Calculated properties

Calculations on Sr2ZrMnO6 (space group P4/mmm) with PET-OMat-S (machine-learned potential) (remark: not the ground state; without LO-TO splitting) yield a top optical phonon of 691 cm⁻¹.
Calculations on Cd3SeTe2 (space group P-6m2) with r²SCAN yield a density of states at the Fermi level of 0.223 states/eV per atom.
Calculations on cubic Sc6Y2CN (space group Fm-3m) with r²SCAN yield a volume of 21 Å³ per atom.
Calculations on LuF3 (space group P-3m1) (at 4 GPa) with GGA-PBEsol (remark: doubtful) yield a lattice constant a of 3.752 Å, a lattice constant c of 4.166 Å, a mean distance to the nearest neighbour of 2.153 Å, a shortest distance from Lu to its first shell of neighbours of 2.083 Å and a longest distance from Lu to its first shell of neighbours of 2.224 Å.
Calculations on monoclinic BaPbZr2O6 (space group Cm) (-2.25% biaxial strain in the (100) plane) with GGA-PBEsol yield an energy relative to the unstrained cell of 13.45 meV/atom and a mean in-plane stress, positive in tension of -6.638 GPa.
With HSE06@PBE, we obtain for wurtzite ZnO (space group P63mc) (+1.5% uniaxial strain along [11-20], other dimensions held) a theoretical band gap of 2.5 eV. As measured, unstrained ZnO (wurtzite, P63mc) has a band gap of 3.4 eV (300 K).
Calculations on orthorhombic MnFe7 (space group Cmmm) (+0.5% biaxial strain in the (010) plane) with LDA (VWN) yield a density of states within about 0.2 eV of the Fermi level of 1.082 states/eV per atom, a spin polarisation near the Fermi level of 42.04 % and a largest spin moment on one atom of 2.139 μB.
With LDA, we obtain for trigonal germanium carbide (GeC) (space group P3m1) a shear modulus (Hill average) of 169.7 GPa, a Young's modulus (Hill average) of 395.9 GPa, an elastic constant C11 of 447.8 GPa, an elastic constant C12 of 92.69 GPa and an elastic constant C13 of 51.74 GPa.
Calculations on monoclinic HgCr4O7 (space group C2/c) with PBE+U yield an energy of formation of -1.7 eV per atom.
Calculations on orthorhombic lead monoxide (PbO) (space group Pmn21) with rev-vdW-DF2 (remark: doubtful) yield a volume of 19 Å³ per atom. In the lab, PbO (P4/nmm) shows a volume of 19.67 Å³/atom (182 K, diffraction).
With rev-vdW-DF2, we obtain for InAlPBr (space group P4mm) a volume of 26 Å³ per atom.
Calculations on marcasite ruthenium diphosphide with WC (remark: doubtful) yield a hole mass (harmonic mean over directions) of 0.257 m_e.
Calculations on hexagonal zirconium mononitride (ZrN) (space group P63/mmc) (-1.5% biaxial strain in the (0001) plane) with PET-OMAD-S (machine-learned potential) yield an energy relative to the unstrained cell of 8.474 meV/atom and a mean in-plane stress, positive in tension of -7.909 GPa.
Calculations on trigonal Cu3In2AlO6 (space group P-3m1) with PBEsol+U yield a volume of 12 Å³ per atom.
Calculations on trigonal GaVCGe (space group P3m1) with MACE-MPA-0 (machine-learned potential) yield a volume of 15 Å³ per atom.
With GGA-PBEsol, we obtain for tetragonal diantimony trioxide (Sb2O3) (space group P42/mcm) a theoretical band gap of 0.0 eV. In experiments on Sb2O3 (senarmontite, Fd-3m), the band gap is 4.2 eV.
Calculations on monoclinic ScBN2 (space group Cm) with rev-vdW-DF2 yield an energy of formation of -1.1 eV per atom.
With PET-OMat-S (machine-learned potential), we obtain for HfNiSi (space group F-43m) (-0.75% biaxial strain in the (001) plane) an energy relative to the unstrained cell of 1.891 meV/atom and a mean in-plane stress, positive in tension of -2.522 GPa.
With r2SCAN+rVV10, we obtain for a 2D form of TaWS3Se (+1% uniaxial strain in its plane, at right angles to a shortest lattice vector) (remark: doubtful) a work function of 5.8 eV.
With MACE-MPA-0 (machine-learned potential), we obtain for monoclinic TaNb4N5 (space group C2/m) a volume of 11 Å³ per atom.
Calculations on hexagonal La5Pb3 (space group P63/mcm) with r²SCAN yield a lattice constant a of 9.584 Å, a lattice constant c of 7.135 Å, a density of 7.700 g/cm³ and a mean distance to the nearest neighbour of 3.329 Å.
Calculations on tetragonal nickel trialuminide (NiAl3) (space group I4/mmm) with PET-MAD-S 1.6 (machine-learned potential) yield a volume of 14 Å³ per atom.
With GGA-PBE, we obtain for zinc-blende boron monophosphide (space group F-43m) (remark: without LO-TO splitting) a top optical phonon of 800 cm⁻¹. As measured, it has a highest zone-centre phonon of 794 cm⁻¹ (zinc blende, 300 K, Raman scattering).
Calculations on rhombohedral TiSiC2 (space group R3m) with LDA yield a hole mass (harmonic mean over directions) of 1.357 m_e.
Calculations on rhombohedral thallium bismuth ditelluride (TlBiTe2) (space group R-3m) with HSE06@PBE yield a theoretical band gap of 0.7 eV.
Calculations on monoclinic WMo3O12 (space group Pm) (+2% uniaxial strain along [100], other dimensions held) with rVV10 yield a theoretical smallest direct gap of 2.604 eV.
With TPSS, we obtain for Heusler VFe2Al an energy of formation of -0.5 eV per atom.
Calculations on monoclinic dilithium carbonate (+1.6% biaxial strain in the (001) plane) with SevenNet-0 (machine-learned potential) yield a volume of 10 Å³ per atom. In experiments on unstrained Li2CO3 (C2/c), the volume is 9.88 Å³/atom (diffraction).
With PBE+D3(BJ), we obtain for hexagonal LiCd (space group P-6m2) a density of states within about 0.2 eV of the Fermi level of 0.415 states/eV per atom and a mean Fermi velocity of 9.483 10⁵ m/s.
With HSE, we obtain for a sheet of VOBr (on the lattice of TiOBr) a theoretical band gap of 2.3 eV.
Calculations on trigonal W4SeTe7 (space group P3m1) with GGA-PBE yield a theoretical band gap of 0.6 eV.
Calculations on a 2D form of Ga2SeS (-2% biaxial strain in its plane) with PBE+D3(BJ) (remark: doubtful) yield an ionization potential of 6.0 eV.